DFT results

crystal	space group	case	functional	remark	result	experiment
triclinic ordered Cd₀.₅Hg₀.₅C₂N₂Se₂	P1	I substitutional on Se (I_Se), substituted fraction x = 1/8	DSH	-	computed widest gap near the Fermi level 1.732 eV; computed gap between filled and empty levels 1.672 eV; net spin moment of the cell 1 μB; largest spin moment on one atom 0.324 μB	-
cubic PdFr₂H₆	Fm3̄m	-	HISS	-	computed widest gap near the Fermi level 4.771 eV; computed gap between filled and empty levels 4.771 eV	-
KTaO3	Pm-3m	Re substituting for Ta, 1 in 7	HSE06	-	computed widest gap near the Fermi level 1.285 eV; computed gap between filled and empty levels 0.752 eV; net spin moment of the cell 2 μB; largest spin moment on one atom 1.538 μB	undoped KTaO3 (cubic perovskite, Pm-3m): band gap = 3.57 eV (electroreflectance)
tetragonal CdAg₂GeS₄	I4̄2m	neutral vacant Cd site (Vac_Cd), 32-atom host supercell	HSE06	-	computed widest gap near the Fermi level 1.600 eV; computed gap between filled and empty levels 0.000 eV	undoped CdAg2GeS4 (Pna21): band gap = 2.32 eV (UV/vis/NIR diffuse reflectance)
monoclinic HfGe₂SiO₈	Pm	Sb substitutional on Si (Sb_Si), substituted fraction x = 1/4	SCAN	-	computed widest gap near the Fermi level 2.100 eV; computed gap between filled and empty levels 0.000 eV	-
trigonal Mg₂SiO₄	P3̄m1	Sb substitutional on Si (Sb_Si), substituted fraction x = 1/6	HSE06	-	computed widest gap near the Fermi level 2.927 eV; computed gap between filled and empty levels 1.474 eV; net spin moment of the cell 1 μB; largest spin moment on one atom 0.303 μB	undoped Mg2SiO4 (forsterite, Pnma): band gap = 8.7 eV (300 K, normal-incidence specular reflectance)
α-cristobalite SiO₂	P4₁2₁2	Pt substitutional on Si (Pt_Si), substituted fraction x = 1/8	rVV10	-	computed widest gap near the Fermi level 2.903 eV; computed gap between filled and empty levels 0.187 eV	undoped SiO2 (amorphous, fused silica): band gap = 9.0 eV (298 K)
β-Si3N4	P63/m	Nb substituting for Si, 8.33% Nb	HSE06	-	computed widest gap near the Fermi level 2.162 eV; computed gap between filled and empty levels 1.603 eV; net spin moment of the cell 1 μB	undoped Si3N4 (amorphous): band gap = 5.0 eV (stoichiometric)
orthorhombic Hf₂N₂Se	Immm	P substitutional on Se (P_Se), substituted fraction x = 1/5	HISS	doubtful	computed widest gap near the Fermi level 1.673 eV	-
trigonal Zn₂Au₂Ba₃As₄	P3̄m1	-	r2SCAN0	-	computed widest gap near the Fermi level 0.585 eV; computed gap between filled and empty levels 0.585 eV	-
tetragonal ordered RbSr₀.₅Ca₀.₅As	P4̄m2	neutral Rb-on-Sr antisite defect (Rb_Sr), 24-atom host supercell	LDA	-	computed widest gap near the Fermi level 0.755 eV; computed gap between filled and empty levels 0.000 eV	-
MgHg3Se2Te2	Cmm2	neutral Te-on-Se antisite, 32-atom cell	HISS+SOC	-	computed widest gap near the Fermi level 0.770 eV; computed gap between filled and empty levels 0.770 eV	-